First-principles data

Q: What does revTPSS give for Al₄BAs₅ (space group R3m, No. 160) (remark: doubtful: it includes the strain energy of another functional's geometry)?
A: The energy of formation is -0.23 eV/atom.

Task: estimate the DFT-HSE06 result for Ni₂LaBaSb₂ (space group P3̄m1, No. 164).
Answer: energy of formation -0.90 eV/atom

Task: estimate the WC result for K3NbSeTe3 (space group R3m) (remark: doubtful: it includes the strain energy of another functional's geometry).
Answer: energy of formation -0.80 eV/atom

Task: estimate the DFT-PBEsol result for AgCuY (space group Cmcm, No. 63).
Answer: energy of formation -0.25 eV/atom

Q: What does PBEsol+D3(BJ) give for PbSi₂CGe₂ (space group P3m1, No. 156)?
A: The energy of formation is 0.42 eV/atom.

Q: What does DFT (LDA) give for SnCaTe₂ (space group P4/mmm, No. 123)?
A: The energy of formation is -1.04 eV/atom.

Task: estimate the rVV10 result for Ba3Lu4O9 (space group R-3) (remark: doubtful: it includes the strain energy of another functional's geometry).
Answer: energy of formation -3.41 eV/atom

Q: What does rVV10 give for TiHfS3Se (space group P3m1)?
A: The energy of formation is -1.47 eV/atom.

Q: What does DFT (LDA) give for Cd5ZnTe4Se2 (space group Cm) (remark: doubtful: it includes the strain energy of another functional's geometry)?
A: The energy of formation is -0.41 eV/atom.

Q: What does SCAN give for AlB2-type HfB₂?
A: The energy of formation is -1.05 eV/atom.
In experiments on HfB2 (P6/mmm), the formation enthalpy is -336.1 kJ/mol.

Task: estimate the DFT-PBEsol result for IrNaS₂ (space group R3m, No. 160).
Answer: energy of formation -0.72 eV/atom

Task: estimate the r²SCAN+D3(BJ)-ATM result for BaAu2SiO3Se (space group P1) (remark: doubtful: it includes the strain energy of another functional's geometry).
Answer: energy of formation -1.62 eV/atom